{"compound": "tetragonal LaMn2AlGaB", "space_group": "No. 99", "method": "SevenNet-0 (machine-learned potential)", "Voigt–Reuss–Hill shear modulus [GPa]": 55.82, "isotropic Young's modulus in the Voigt–Reuss–Hill (VRH) scheme [GPa]": 145.2, "C11 [GPa]": 224.4, "C12 [GPa]": 35.00, "C13 [GPa]": 90.99, "C33 [GPa]": 214.1}
{"compound": "monoclinic CdHg4SeS2Te2", "space_group": "No. 8", "method": "GGA-PBEsol", "Voigt–Reuss–Hill shear modulus [GPa]": 14.54, "isotropic Young's modulus in the Voigt–Reuss–Hill (VRH) scheme [GPa]": 39.71, "highest zone-center phonon frequency of the computed cell [cm-1]": 269.2, "ΔE_mix vs. Cm CdHg4Se3Te2 and Cm CdHg4S3Te2 [meV/atom]": -0.842, "Voigt-Reuss-Hill Poisson ratio ν_VRH": 0.365, "polycrystalline longitudinal elastic wave velocity v_l [km/s]": 3.038}
{"compound": "tetragonal Cs2Li4Br5Cl", "space_group": "No. 121", "method": "GGA-PBEsol", "Voigt–Reuss–Hill shear modulus [GPa]": 8.72, "isotropic Young's modulus in the Voigt–Reuss–Hill (VRH) scheme [GPa]": 22.77, "highest zone-center phonon frequency of the computed cell [cm-1]": 377.1, "ΔE_mix vs. P-4m2 CsLi2Br3 and P-4m2 CsLi2Cl3 [meV/atom]": -4.270, "Voigt-Reuss-Hill Poisson ratio ν_VRH": 0.306, "polycrystalline longitudinal elastic wave velocity v_l [km/s]": 2.949}
{"compound": "rhombohedral Hf3TiS8", "space_group": "No. 166", "method": "PET-OMAD-S (machine-learned potential)", "Voigt–Reuss–Hill shear modulus [GPa]": 29.17, "isotropic Young's modulus in the Voigt–Reuss–Hill (VRH) scheme [GPa]": 71.90, "highest zone-center phonon frequency of the computed cell [cm-1]": 329.2, "Voigt-Reuss-Hill Poisson ratio ν_VRH": 0.232, "polycrystalline longitudinal elastic wave velocity v_l [km/s]": 3.907, "polycrystalline transverse sound velocity [km/s]": 2.307}
{"compound": "orthorhombic In4PAs2Sb", "space_group": "No. 25", "method": "PET-MAD-S 1.6 (machine-learned potential)", "Voigt–Reuss–Hill shear modulus [GPa]": 24.67, "isotropic Young's modulus in the Voigt–Reuss–Hill (VRH) scheme [GPa]": 64.21, "Voigt-Reuss-Hill Poisson ratio ν_VRH": 0.301, "empirically estimated Vickers hardness [GPa]": 3.726, "polycrystalline longitudinal elastic wave velocity v_l [km/s]": 4.000, "polycrystalline transverse sound velocity [km/s]": 2.134}
{"compound": "tetragonal AuGaTe2", "space_group": "No. 122", "method": "SOGGA", "Voigt–Reuss–Hill shear modulus [GPa]": 20.52, "isotropic Young's modulus in the Voigt–Reuss–Hill (VRH) scheme [GPa]": 55.00, "C11 [GPa]": 75.35, "C12 [GPa]": 49.51, "C13 [GPa]": 48.72, "C33 [GPa]": 72.17}
{"compound": "rhombohedral Ti2Pt2GeSi", "space_group": "No. 160", "method": "SevenNet-0 (machine-learned potential)", "Voigt–Reuss–Hill shear modulus [GPa]": 20.42, "isotropic Young's modulus in the Voigt–Reuss–Hill (VRH) scheme [GPa]": 58.59, "C11 [GPa]": 180.5, "C12 [GPa]": 136.2, "C13 [GPa]": 134.6, "C33 [GPa]": 176.2}
{"compound": "Sc4Ru3Ir", "space_group": "Im-3m", "method": "PET-OMAD-S (machine-learned potential)", "Voigt–Reuss–Hill shear modulus [GPa]": 60.44, "isotropic Young's modulus in the Voigt–Reuss–Hill (VRH) scheme [GPa]": 159.4, "highest zone-center phonon frequency of the computed cell [cm-1]": 280.6, "ΔE_mix vs. Pm-3m ScIr and Pm-3m ScRu [meV/atom]": -24.16, "Voigt-Reuss-Hill Poisson ratio ν_VRH": 0.319, "polycrystalline longitudinal elastic wave velocity v_l [km/s]": 5.079}
{"compound": "MgLu2HfO6", "space_group": "R3", "method": "MACE-MPA-0 (machine-learned potential)", "Voigt–Reuss–Hill shear modulus [GPa]": 74.12, "isotropic Young's modulus in the Voigt–Reuss–Hill (VRH) scheme [GPa]": 189.5, "C11 [GPa]": 274.0, "C12 [GPa]": 124.7, "C13 [GPa]": 82.45, "C33 [GPa]": 191.2}
{"compound": "triclinic BeAg2PbTe3Se", "space_group": "No. 1", "method": "PET-OMAD-S (machine-learned potential)", "Voigt–Reuss–Hill shear modulus [GPa]": 12.40, "isotropic Young's modulus in the Voigt–Reuss–Hill (VRH) scheme [GPa]": 34.08, "Voigt-Reuss-Hill Poisson ratio ν_VRH": 0.374, "polycrystalline longitudinal elastic wave velocity v_l [km/s]": 3.090, "polycrystalline transverse sound velocity [km/s]": 1.385, "elastic Debye temperature θ_D [K]": 151.9}
{"compound": "monoclinic Ru2Ti2CN", "space_group": "No. 6", "method": "PET-OMat-S (machine-learned potential)", "Voigt–Reuss–Hill shear modulus [GPa]": 97.47, "isotropic Young's modulus in the Voigt–Reuss–Hill (VRH) scheme [GPa]": 255.1, "Voigt-Reuss-Hill Poisson ratio ν_VRH": 0.308, "polycrystalline longitudinal elastic wave velocity v_l [km/s]": 6.814, "polycrystalline transverse sound velocity [km/s]": 3.585, "elastic Debye temperature θ_D [K]": 524.0}
{"compound": "rock salt cesium bromide", "method": "DFT-LDA", "Voigt–Reuss–Hill shear modulus [GPa]": 6.48, "isotropic Young's modulus in the Voigt–Reuss–Hill (VRH) scheme [GPa]": 17.23, "total energy with respect to the CsCl structure type [meV/atom]": 34.28, "Voigt-Reuss-Hill Poisson ratio ν_VRH": 0.328, "polycrystalline longitudinal elastic wave velocity v_l [km/s]": 2.490, "measured": "CsBr (CsCl structure, Pm-3m): longitudinal speed of sound = 2.464 km/s (polycrystal, derived from elastic constants and density, VRH average); CsBr (Pm-3m): shear modulus = 8.8 GPa, Young's modulus = 22.7 GPa (polycrystal, 260 K, Hill average computed from single-crystal elastic constants), Poisson's ratio = 0.27 (isotropic value compiled from measured elastic data)"}
{"compound": "orthorhombic Au6AgPd", "space_group": "No. 65", "method": "PET-MAD-S 1.6 (machine-learned potential)", "Voigt–Reuss–Hill shear modulus [GPa]": 26.92, "isotropic Young's modulus in the Voigt–Reuss–Hill (VRH) scheme [GPa]": 75.11, "Voigt-Reuss-Hill Poisson ratio ν_VRH": 0.395, "polycrystalline longitudinal elastic wave velocity v_l [km/s]": 3.056, "polycrystalline transverse sound velocity [km/s]": 1.271, "elastic Debye temperature θ_D [K]": 165.2}
{"compound": "rhombohedral GaSiP", "space_group": "No. 160", "method": "PET-OMAD-S (machine-learned potential)", "Voigt–Reuss–Hill shear modulus [GPa]": 46.66, "isotropic Young's modulus in the Voigt–Reuss–Hill (VRH) scheme [GPa]": 117.1, "C11 [GPa]": 144.9, "C12 [GPa]": 51.63, "C13 [GPa]": 39.63, "C33 [GPa]": 166.4}
{"compound": "monoclinic K2Tl3InCl6", "space_group": "No. 5", "method": "GGA-PBEsol", "Voigt–Reuss–Hill shear modulus [GPa]": 7.71, "isotropic Young's modulus in the Voigt–Reuss–Hill (VRH) scheme [GPa]": 20.66, "Voigt-Reuss-Hill Poisson ratio ν_VRH": 0.340, "polycrystalline longitudinal elastic wave velocity v_l [km/s]": 2.654, "polycrystalline transverse sound velocity [km/s]": 1.306}
{"compound": "ZnPbP2", "space_group": "I-42d", "method": "WC", "Voigt–Reuss–Hill shear modulus [GPa]": 32.64, "isotropic Young's modulus in the Voigt–Reuss–Hill (VRH) scheme [GPa]": 84.09, "C11 [GPa]": 94.09, "C12 [GPa]": 55.14, "C13 [GPa]": 50.22, "C33 [GPa]": 96.15}
{"compound": "SiSn", "space_group": "Pmma", "method": "r2SCAN meta-GGA", "Voigt–Reuss–Hill shear modulus [GPa]": 39.35, "isotropic Young's modulus in the Voigt–Reuss–Hill (VRH) scheme [GPa]": 97.60, "Voigt-Reuss-Hill Poisson ratio ν_VRH": 0.240, "empirically estimated Vickers hardness [GPa]": 5.942, "polycrystalline longitudinal elastic wave velocity v_l [km/s]": 5.044, "polycrystalline transverse sound velocity [km/s]": 2.950}
{"compound": "orthorhombic Ga3Al5", "space_group": "No. 65", "method": "PET-OMAD-S (machine-learned potential)", "Voigt–Reuss–Hill shear modulus [GPa]": 17.71, "isotropic Young's modulus in the Voigt–Reuss–Hill (VRH) scheme [GPa]": 49.01, "Voigt-Reuss-Hill Poisson ratio ν_VRH": 0.383, "polycrystalline longitudinal elastic wave velocity v_l [km/s]": 4.649, "polycrystalline transverse sound velocity [km/s]": 2.023, "elastic Debye temperature θ_D [K]": 267.2}
{"compound": "tetragonal Ca2OTe", "space_group": "No. 129", "method": "GGA-PBEsol", "Voigt–Reuss–Hill shear modulus [GPa]": 20.00, "isotropic Young's modulus in the Voigt–Reuss–Hill (VRH) scheme [GPa]": 53.69, "C11 [GPa]": 86.24, "C12 [GPa]": 81.44, "C13 [GPa]": 19.24}
{"compound": "trigonal Ti3TaIn2", "space_group": "No. 164", "method": "PET-MAD-S 1.6 (machine-learned potential)", "Voigt–Reuss–Hill shear modulus [GPa]": 58.15, "isotropic Young's modulus in the Voigt–Reuss–Hill (VRH) scheme [GPa]": 150.1, "C11 [GPa]": 202.4, "C12 [GPa]": 94.21, "C13 [GPa]": 63.43, "C33 [GPa]": 225.8}
{"compound": "hexagonal HfNbC2", "space_group": "No. 187", "method": "MACE-MPA-0 (machine-learned potential)", "Voigt–Reuss–Hill shear modulus [GPa]": 79.59, "isotropic Young's modulus in the Voigt–Reuss–Hill (VRH) scheme [GPa]": 215.5, "C11 [GPa]": 364.2, "C12 [GPa]": 289.5, "C13 [GPa]": 118.2, "C33 [GPa]": 441.4}
{"compound": "cubic BeZn3S4", "space_group": "No. 215", "method": "PET-OMat-S (machine-learned potential)", "Voigt–Reuss–Hill shear modulus [GPa]": 39.41, "isotropic Young's modulus in the Voigt–Reuss–Hill (VRH) scheme [GPa]": 100.4, "C11 [GPa]": 108.7, "C12 [GPa]": 56.84, "C44 [GPa]": 52.18, "Voigt-Reuss-Hill Poisson ratio ν_VRH": 0.274}
{"compound": "cubic MgScPtAu", "space_group": "No. 216", "method": "PET-MAD-S 1.6 (machine-learned potential)", "Voigt–Reuss–Hill shear modulus [GPa]": 30.06, "isotropic Young's modulus in the Voigt–Reuss–Hill (VRH) scheme [GPa]": 81.95, "C11 [GPa]": 121.0, "C12 [GPa]": 89.27, "C44 [GPa]": 46.07, "Voigt-Reuss-Hill Poisson ratio ν_VRH": 0.363}
{"compound": "cubic ZrRuAl2", "space_group": "No. 216", "method": "PET-MAD-S 1.6 (machine-learned potential)", "Voigt–Reuss–Hill shear modulus [GPa]": 35.14, "isotropic Young's modulus in the Voigt–Reuss–Hill (VRH) scheme [GPa]": 97.83, "C11 [GPa]": 165.5, "C12 [GPa]": 143.8, "C44 [GPa]": 73.00, "Voigt-Reuss-Hill Poisson ratio ν_VRH": 0.392}
{"compound": "Ge6SSe4Te", "space_group": "P3m1", "method": "PET-OMat-S (machine-learned potential)", "Voigt–Reuss–Hill shear modulus [GPa]": 19.32, "isotropic Young's modulus in the Voigt–Reuss–Hill (VRH) scheme [GPa]": 48.62, "C11 [GPa]": 78.15, "C12 [GPa]": 23.87, "C13 [GPa]": 24.68, "C33 [GPa]": 31.28}
{"compound": "tetragonal Ba2MgS2Cl2", "space_group": "No. 139", "method": "PET-OMat-S+D3(BJ) (machine-learned potential)", "Voigt–Reuss–Hill shear modulus [GPa]": 19.13, "isotropic Young's modulus in the Voigt–Reuss–Hill (VRH) scheme [GPa]": 49.62, "C11 [GPa]": 79.17, "C12 [GPa]": 20.82, "C13 [GPa]": 23.44, "C33 [GPa]": 73.20}
{"compound": "monoclinic Ir2Ag5", "space_group": "No. 12", "method": "PET-OMat-S (machine-learned potential)", "Voigt–Reuss–Hill shear modulus [GPa]": 26.79, "isotropic Young's modulus in the Voigt–Reuss–Hill (VRH) scheme [GPa]": 73.90, "Voigt-Reuss-Hill Poisson ratio ν_VRH": 0.379, "polycrystalline longitudinal elastic wave velocity v_l [km/s]": 3.275, "polycrystalline transverse sound velocity [km/s]": 1.444, "elastic Debye temperature θ_D [K]": 188.5}
{"compound": "tetragonal BeZnS2", "space_group": "No. 122", "method": "PET-MAD-S 1.6 (machine-learned potential)", "Voigt–Reuss–Hill shear modulus [GPa]": 48.28, "isotropic Young's modulus in the Voigt–Reuss–Hill (VRH) scheme [GPa]": 121.3, "C11 [GPa]": 126.6, "C12 [GPa]": 62.70, "C13 [GPa]": 61.63, "C33 [GPa]": 120.2}
{"compound": "trigonal CdZn7S5Se3", "space_group": "No. 156", "method": "PET-OMat-S+D3(BJ) (machine-learned potential)", "Voigt–Reuss–Hill shear modulus [GPa]": 28.27, "isotropic Young's modulus in the Voigt–Reuss–Hill (VRH) scheme [GPa]": 74.47, "C11 [GPa]": 106.2, "C12 [GPa]": 51.75, "C13 [GPa]": 41.31, "C33 [GPa]": 130.2}
{"compound": "cubic KSrP", "space_group": "No. 216", "method": "GGA-PBEsol", "Voigt–Reuss–Hill shear modulus [GPa]": 14.64, "isotropic Young's modulus in the Voigt–Reuss–Hill (VRH) scheme [GPa]": 37.72, "C11 [GPa]": 57.77, "C12 [GPa]": 15.62, "C44 [GPa]": 11.43}
{"compound": "rhombohedral MgCaSe2", "space_group": "No. 160", "method": "PET-OMat-S (machine-learned potential)", "Voigt–Reuss–Hill shear modulus [GPa]": 5.86, "isotropic Young's modulus in the Voigt–Reuss–Hill (VRH) scheme [GPa]": 16.67, "C11 [GPa]": 47.62, "C12 [GPa]": 28.81, "C13 [GPa]": 28.35, "C33 [GPa]": 60.16}
{"compound": "Ag2InGaSe4", "space_group": "I-42m", "method": "SevenNet-l3i5 (machine-learned potential)", "Voigt–Reuss–Hill shear modulus [GPa]": 13.74, "isotropic Young's modulus in the Voigt–Reuss–Hill (VRH) scheme [GPa]": 37.53, "C11 [GPa]": 56.44, "C12 [GPa]": 42.36, "C13 [GPa]": 39.68, "C33 [GPa]": 60.98}